First-principles data

| Formula | Space group | Case | Method | Remark | Result | measured |
|---|---|---|---|---|---|---|
| cubic SnGe5N8 | No. 216 | +1.6% biaxial strain in the (001) plane | PBEsol | - | softest optical mode frequency at q = 0 (negative if unstable) 136.2 cm⁻¹; direction-averaged lattice contribution to the thermal conductivity at 300 K 25.82 W m-1 K-1; in-plane (⊥ c) lattice thermal conductivity at 300 K 24.68 W m-1 K-1; c-axis κ_lat at 300 K 28.12 W m-1 K-1; average lattice thermal conductivity of the isotopically pure crystal at 300 K 26.97 W m-1 K-1 | - |
| BaCdF4 | Cmcm | on the lattice of BaMgF4 | RS-DDH | - | theoretical minimum vertical band gap 8.036 eV | - |
| monoclinic GaAlB2P4 | No. 6 | - | LDA | - | E_f -0.2 eV/atom | - |
| TiMoC | P31m | - | r2SCAN | - | D(E) averaged from about 0.2 eV below to about 0.2 eV above EF 0.596 states/eV per atom | - |
| Co5Al4Si | P4/mmm | - | PBEsol | - | D(E) averaged from about 0.2 eV below to about 0.2 eV above EF 0.547 states/eV per atom; spin polarization ratio near the Fermi energy 20.36 %; isotropic shear modulus μ (Hill approximation) 105.5 GPa; modulus of elasticity (Hill average) 269.2 GPa; elastic modulus C11 309.1 GPa; elastic modulus C12 139.5 GPa | - |
| tetragonal magnesium lanthanum palladium silicide (MgLaPdSi2) | No. 119 | - | r2SCAN | - | electron-phonon resistivity at 300 K 17 micro-ohm cm | - |
| tetragonal La-Zr-Bi-Pb compound La4Zr4Bi3Pb | No. 107 | - | r2SCAN | - | atomic volume 30 Å3/atom | - |
| triclinic Hg4Zn4Se3S5 | No. 1 | - | PBEsol | - | highest zone-center phonon frequency of the computed cell 316.6 cm⁻¹; formation energy referenced to the Pna21 phases of HgZnS2 and HgZnSe2 1.644 meV atom⁻¹ | - |
| AgCd2TlSe4 | I-42m | - | r2SCAN | - | density ρ 6.093 g/cm3; mean nearest-neighbor separation 2.655 angstrom; unit cell dimension a 6.170 angstrom; lattice constant c 12.21 angstrom; ⟨d⟩ from the Tl site to its 4 NNs 2.685 angstrom | - |
| fluorite-type PtIn2 | - | - | r2SCAN | doubtful: two programs disagree under PBEsol | unit cell dimension a 6.409 angstrom; density ρ 10.72 g/cm3 | a = 6.35 Å (C1 (fluorite or antifluorite type)), density 10.94 g/cm³ (damiaoite, given as specific gravity) |
| CuGa3As2Te2 | P-4m2 | +1% biaxial strain in the (110) plane | PET-OMat-S+D3(BJ) (machine-learned potential) | - | softest optical mode frequency at q = 0 (negative if unstable) 48.85 cm⁻¹ | - |
| 2H-MoTe2 | - | - | TASK | - | theoretical minimum vertical band gap 1.150 eV | smallest direct gap 1.06 eV (roughly, as the A exciton's energy, at an unstated temperature, by spectroscopic ellipsometry, on exfoliated multilayer flakes) |
| rhombohedral beryllium cadmium zinc sulfide (BeCd2ZnS4) | No. 160 | - | PET-OMAD-S (machine-learned potential) | without LO-TO splitting | top zone-centre optical mode 599 cm⁻¹ | - |
| rhombohedral Rh-Mn compound RhMn | No. 166 | - | PET-OMat-S (machine-learned potential) | not the ground state | atomic volume 13 Å3/atom | RhMn (Pm-3m): volume 14.20 Å³/atom (diffraction) |
| orthorhombic Cr-Ni compound CrNi5 | No. 65 | - | HSE06 | - | net magnetic moment μ 1.3 Bohr magnetons per atom | - |
| rhombohedral lead tin sulfide (PbSn4S5) | No. 166 | - | PBEsol | - | B0 61 GPa | - |
| cubic Au-In compound AuIn2 | No. 225 | +1.5% uniaxial strain along [110] | SOGGA11 | - | D(E) averaged from about 0.2 eV below to about 0.2 eV above EF 0.334 states/eV per atom; average electron speed at the Fermi level 11.93 10⁵ m/s; strain energy per atom 0.653 meV atom⁻¹; uniaxial stress (+ tensile, − compressive) 0.822 GPa | - |
| orthorhombic magnesium selenide (MgSe2) | No. 58 | on the lattice of MgTe2 | SCAN0 | - | theoretical minimum vertical band gap 2.652 eV | - |
| tetragonal zirconium aluminum carbide (ZrAlC2) | No. 123 | - | PBEsol | - | density ρ 5.138 g/cm3; mean nearest-neighbor separation 2.212 angstrom; unit cell dimension a 3.223 angstrom; lattice constant c 4.424 angstrom; ⟨d⟩ from the Zr site to its 6 NNs 2.257 angstrom | - |
| cubic Cu3PSe4 | No. 215 | -0.5% biaxial strain in the (001) plane | HSE06 | - | atomic volume 21 Å3/atom | unstrained Cu3PSe4 (Pmn21): volume 20.39 Å³/atom (diffraction) |
| trigonal Se | No. 152 | +1.5% uniaxial strain along [1-100] | LDA | - | theoretical energy band gap 1.2 eV | unstrained Se (P3121): band gap 1.8 eV (0 K) |
| tetragonal zinc indium tin nitride (ZnIn2SnN4) | No. 121 | - | MACE-MPA-0+D3(BJ) (machine-learned potential) | - | elastic modulus C44 80.30 GPa; ν_VRH 0.326; isotropic aggregate VP 5.644 km/s; aggregate shear-wave velocity VS 2.868 km/s; elastic Debye temperature θD 391.2 K | - |
| orthorhombic V-Au compound VAu2 | No. 71 | - | PBEsol | not the ground state; without LO-TO splitting | top zone-centre optical mode 203 cm⁻¹ | - |
| orthorhombic lead oxide (Pb3O4) | No. 55 | +1.5% biaxial strain in the (100) plane | r2SCAN | - | unit cell dimension a 6.902 angstrom; unit-cell edge length b 10.10 angstrom; lattice constant c 3.501 angstrom; density ρ 9.333 g/cm3; mean nearest-neighbor separation 2.237 angstrom; shortest O nearest-neighbour distance 2.166 angstrom | unstrained Pb3O4 (minium, P42/mbc): density 8.92 g/cm³ |
| tetragonal strontium gallium aluminum sulfide (SrGaAlS4) | No. 125 | - | PBEsol | - | elastic Debye temperature θD 315.2 K | - |
| stannite Cu2MnSnS4 | - | +0.5% biaxial strain in the (110) plane | HSE06 | - | net magnetic moment μ 0.6 Bohr magnetons per atom | unstrained Cu2MnSnS4 (I-42m): saturation moment per atom 0.5875 μB (in a saturating field, 1.4 K, vibrating-sample magnetometry) |
| Pd | - | -1.6% biaxial strain in the (110) plane | LAK | - | theoretical energy band gap 0.0 eV | unstrained Pd (Fm-3m): band gap 0 eV (a metal, no gap) |
| SnGeSi4 | I-4m2 | +1.2% shear strain between [110] and [001] | PBE0 | - | theoretical minimum vertical band gap 1.522 eV | - |
| triclinic ZnFeP2O7 | No. 1 | - | SevenNet-l3i5 (machine-learned potential) | - | atomic volume 12 Å3/atom | - |
| orthorhombic Re-Ir compound ReIr5 | No. 65 | +1.5% biaxial strain in the (001) plane | r2SCAN | - | atomic volume 15 Å3/atom | - |
| trigonal rubidium silver telluride (RbAg3Te2) | No. 164 | +0.8% biaxial strain in the (0001) plane | r2SCAN | - | static εr 7 | - |
| hexagonal Rh-Ni compound Rh3Ni | No. 187 | - | PBEsol | not the ground state; doubtful | elastic Debye temperature θD 425.5 K | - |